Simulation summary

With DFT (r2SCAN), we obtain for zinc-blende GaSb (F-43m, No. 216) (biaxial ε$_∥$ = -2.4%, (001) plane) (remark: doubtful) a calculated direct band gap of 0.498 eV. In experiments on unstrained GaSb (F-43m), the band gap is 0.73 eV (298 K). With DFT (r2SCAN), we obtain for CsK$_2$TlCl$_4$ (P2/m, No. 10) a calculated direct band gap of 4.569 eV. Calculations on Sn2GeTe3 (C2/c) with B3PW91 yield a calculated direct band gap of 0.729 eV. Calculations on Ga5Al3P6As2 (Cm) with DFT (PBEsol) yield a calculated direct band gap of 1.596 eV. With DFT (PBEsol), we obtain for Ca2SnO4 (Pnma) a calculated direct band gap of 2.429 eV. Measurements on Ca2SnO4 (Pbam) find a band gap of 5.05 eV. Calculations on YSc$_2$AlN$_4$ (C2/m, No. 12) (biaxial ε$_∥$ = +2%, (010) plane) with SCAN yield a calculated direct band gap of 1.625 eV. With r²SCANh, we obtain for MgCd$_2$SSe$_2$ (Cmc2$_1$, No. 36) a calculated direct band gap of 2.595 eV. Calculations on ordered Al$_2$Sn$_{0.5}$Ge$_{0.5}$Te (I-4, No. 82) (ε = +2.4% along [110], all other strain components zero) with DFT (r2SCAN) yield a calculated direct band gap of 1.108 eV. Calculations on NaAlW$_2$O$_8$ (P-3m1, No. 164) (lattice parameters set to InAlW$_2$O$_8$ values) with hybrid DFT (HSE06) yield a calculated direct band gap of 6.073 eV and a median energy of optical excitations of 10.38 eV. Calculations on Hg$_3$Zn$_3$SSe$_5$ (P3m1, No. 156) with HSEsol yield a calculated direct band gap of 0.444 eV. With PBEsol0, we obtain for KCd$_2$Mg$_2$As$_3$ (R-3m, No. 166) a calculated direct band gap of 1.077 eV. Calculations on PbSrTi$_2$O$_6$ (P4/mmm, No. 123) (lattice parameters set to BaSrTi$_2$O$_6$ values) with PBE0 yield a calculated direct band gap of 4.102 eV. Calculations on vacancy-ordered double perovskite Rb$_2$SeBr$_6$ (Fm-3m, No. 225) (ε = +2.4% along [111], all other strain components zero) with DD-r²SCANH yield a calculated direct band gap of 3.696 eV. Calculations on NaBeSb (P4/nmm) (on the lattice of NaBeAs) with hybrid DFT (HSE06) yield a calculated direct band gap of 1.271 eV and a hole effective mass (harmonic mean over directions) of 0.211 m_0. With evGW0@PBEsol, we obtain for delafossite CuGaO$_2$ a calculated direct band gap of 3.380 eV. As measured, CuGaO2 (Pna21) has a band gap of 1.47 eV (powder, diffuse reflectance absorption edge). Calculations on tetragonal Sr2CaPBi (P4/mmm, no. 123) (pressurized to 1.5 GPa) with hybrid DFT (HSE06) yield a calculated direct band gap of 0.383 eV. Calculations on Sb4SSe3Te2 (R3m) (-3% biaxial strain in the (0001) plane) with r²SCAN+D3(BJ) yield a calculated direct band gap of 0.532 eV. Calculations on Ga3AlSe2S2 (P3m1) (+2.4% uniaxial strain along [1-100], other dimensions held) with HSEsol yield a calculated direct band gap of 2.181 eV. With hybrid DFT (HSE06), we obtain for ZnInSnN$_3$ (Cc, No. 9) a calculated direct band gap of 1.121 eV and a hole effective mass (harmonic mean over directions) of 0.340 m_0. With DSH, we obtain for Lu$_3$Cu$_3$SeS$_5$ (P31m, No. 157) (sheared by +1.5% between the [1-100] and [11-20] axes) a calculated direct band gap of 3.444 eV. With evGW@r²SCAN, we obtain for Li$_3$SbO$_4$ (I4/mmm, No. 139) a calculated direct band gap of 5.285 eV. Calculations on ZrSeS (P-4m2) (+1% uniaxial strain along [100]) with SCAN0 yield a calculated direct band gap of 1.566 eV. Calculations on tetragonal perovskite BaTiO$_3$ with hybrid DFT (HSE06) yield a calculated direct band gap of 3.830 eV and a median energy of optical excitations of 9.207 eV. Experiment gives it a smallest direct gap of 3.05 eV (tetragonal, single crystal, 298 K, from k^2 extrapolation, optical absorption edge). With hybrid DFT (HSE06), we obtain for Zn2PN3 (Cmc21) (+2% biaxial strain in the (001) plane) a calculated direct band gap of 4.817 eV, a strain energy per atom of 10.01 meV per atom and an average in-plane stress (tensile positive) of 7.413 GPa.